First-principles data

With HISS, we obtain for CoRu7 in Fm-3m a cell volume per atom of 12.7 Å3/atom.
Calculations on Fe5Ta4Ti in P4/mmm (-1.2% biaxial strain in the (001) plane) with EAM (force field) yield a cell volume per atom of 13.8 Å3/atom.
Calculations on CuBi2S3F in P21/m with PBEsol yield a volumetric mass density of 7.234 g cm⁻³, a mean nearest-neighbour (NN) spacing of 2.446 Å, a lattice constant a of 7.329 Å, a cell parameter along the b axis of 3.891 Å, a lattice constant c of 10.03 Å and a lattice parameter β (conventional cell) of 106.7 °.
With LDA, we obtain for CuAu-ordered GaInP2 in P-4m2 an electron band mass of 0.06 m0. Measurements on GaInP2 (alloy, F-43m) find an electron mass of 0.092 m_e (film, optically detected cyclotron resonance).
Calculations on hafnium silicate (HfSiO4) in P-4m2 with MS2 (remark: doubtful: it includes the strain energy of another functional's geometry) yield a formation energy from the elements of -2.56 eV per atom. Measurements on HfSiO4 (hafnon (zircon structure), I41/amd) find a formation enthalpy of -2050.6 kJ/mol, or -3.5422 eV/atom (298 K, drop solution calorimetry).
With PBEsol, we obtain for KCaTi2O6 in P4/mmm a mean density of states in a window of roughly ±0.2 eV centred on EF of 0.439 states/eV per atom.
With AM05, we obtain for LiScRhSb in F-43m a cell volume per atom of 16.1 Å3/atom.
With HSE06, we obtain for AuAgK2S2 in C2/m a cell volume per atom of 28.1 Å3/atom.